ZrMo<sub>5</sub> [P4/mmm, no. 123] | LDA | computed energy gap: 0.00 eV
ordered Ba<sub>1.5</sub>Sr<sub>0.5</sub>GeTe<sub>4</sub> [Pm, no. 6] | r2SCAN+D3(BJ)-ATM | computed energy gap: 0.79 eV
LaAgOSe [P4/nmm, no. 129], +2% uniaxial strain along [001] | HSE06 | computed energy gap: 2.15 eV
Sc<sub>2</sub>InN [C2/m, no. 12] | HISS | computed energy gap: 0.00 eV
strontium monoaluminate [P6<sub>3</sub>22, no. 182], on the lattice of BaAl2O4 | r2SCAN | computed energy gap: 3.94 eV; vs lab value: unstrained SrAl2O4 (P21): band gap 6.5 eV
CaTiN2 [I-42d] | HSE06 | computed energy gap: 3.80 eV
HfNb<sub>3</sub>Ga<sub>2</sub>N<sub>2</sub> [P3m1, no. 156] | LDA | computed energy gap: 0.00 eV
Sr<sub>2</sub>Cr<sub>2</sub>OS<sub>2</sub>F<sub>2</sub> [I4/mmm, no. 139], at 12 GPa | PBEsol | computed energy gap: 0.00 eV
La<sub>2</sub>PtCu [Amm2, no. 38] | LDA (VWN) | computed energy gap: 0.00 eV
Ti2TaBi [P4/mmm] | MS-B86bl | computed energy gap: 0.00 eV
Sr<sub>2</sub>BiI [R-3m, no. 166] | PBEsol | computed energy gap: 0.91 eV
ordered AlAs<sub>0.8</sub>Sb<sub>0.2</sub> [I-4m2, no. 119] | r2SCAN | computed energy gap: 1.47 eV
Zr3S2Se4 [P-3m1] | LDA | computed energy gap: 0.19 eV
Sr2CaIn3Bi6 [C2/m] | HSE06 | computed energy gap: 0.00 eV
BiSb3P4S4 [P1] | optB88-vdW | computed energy gap: 0.86 eV
TiAs2O6H2 [P-3] | SCAN0 | computed energy gap: 5.21 eV
Ag2CdGeS2Te2 [C2] | AM05 (remark: doubtful: the gap is so narrow that the bands may be crossed or inverted) | computed energy gap: 0.13 eV
SrSb<sub>2</sub>SnO<sub>6</sub> [R3, no. 146], +1.5% uniaxial strain along [0001] | GW (G₀W₀@r2SCAN) | computed energy gap: 4.67 eV
ZnReO3 [R-3], on the lattice of ZnMnO3 | r2SCAN+rVV10 | computed energy gap: 0.20 eV
half-Heusler LiMgSb [F-43m, no. 216], on the lattice of LiMgBi | GW (G₀W₀@PBE) | computed energy gap: 1.82 eV
Ru2Si [I4/mmm], on the lattice of Pt2Si | HSE06 | computed energy gap: 0.00 eV
wurtzite beryllium selenide [P6<sub>3</sub>mc, no. 186], +4.5% shear strain between [1-100] and [11-20] | DD-r2SCANH | computed energy gap: 4.34 eV; vs lab value: unstrained BeSe (F-43m): band gap 4.2 eV
Ba<sub>2</sub>OTe [P4/nmm, no. 129] | WC | computed energy gap: 1.76 eV; vs lab value: optical gap 3.0 eV (approximate value)
LaCo<sub>2</sub>B<sub>2</sub> [Fddd, no. 70] | HSE06 | computed energy gap: 0.00 eV; vs lab value: LaCo2B2 (I4/mmm): band gap 0 eV (metallic, no gap)
NaAg2ScCl6 [R-3] | HSE06 | computed energy gap: 4.59 eV
Li<sub>2</sub>AgF<sub>3</sub> [Immm, no. 71] | vdW-DF3-opt1 | computed energy gap: 1.51 eV
Sc<sub>3</sub>Sb<sub>2</sub>Se [P-3m1, no. 164] | HSE06 | computed energy gap: 0.00 eV
ordered Cd<sub>0.5</sub>Hg<sub>0.5</sub>S<sub>0.5</sub>Se<sub>0.5</sub> [Pmm2, no. 25] | HSE06 | computed energy gap: 0.86 eV
Ti<sub>3</sub>SnO<sub>8</sub> [P-43m, no. 215], on the lattice of Zr3SnO8 | revTPSS | computed energy gap: 1.97 eV
Ir6Zn3ZrAl2 [Immm], +1.5% biaxial strain in the (100) plane | HSE06 | computed energy gap: 0.00 eV
InB<sub>3</sub>N<sub>4</sub> [Cm, no. 8], +1% biaxial strain in the (001) plane, other dimensions held | GW (G₀W₀@r2SCAN) | computed energy gap: 1.76 eV
Al<sub>4</sub>InP<sub>3</sub>Se<sub>3</sub> [Pmm2, no. 25] | RS-DDH | computed energy gap: 2.06 eV